r-BN | non-SCC DFTB+LJ (tight binding) | calculated direct band gap: 3.948 eV; vs experiment: BN (hexagonal layered, P63/mmc): smallest direct gap 6.36 eV (film, 300 K, photocurrent excitation spectroscopy)
GaAlNP (P3m1, No. 156), (11-20) surface plane, 6.9 Å film | AM05 | calculated direct band gap: 1.522 eV
Ge₂Si₃ (C2/m, No. 12) | HSE06@PBE | calculated direct band gap: 1.193 eV
antifluorite K₂S, (111) surface plane, 12.9 Å film | HSEsol | calculated direct band gap: 3.025 eV
Li₃As (Fm-3m, No. 225) | vdW-DF | calculated direct band gap: 2.410 eV
Pb5S2Se3 (C2/m) | r2SCAN+rVV10 | calculated direct band gap: 0.690 eV
wurtzite CdS (P6₃mc, No. 186) | PBE0@PBE | calculated direct band gap: 2.706 eV; vs experiment: band gap 2.42 eV (wurtzite, at Γ)
Bi₄PO₄Cl (C2/m, No. 12), (010) surface plane, 7.7 Å film | GGA-PBE | calculated direct band gap: 1.047 eV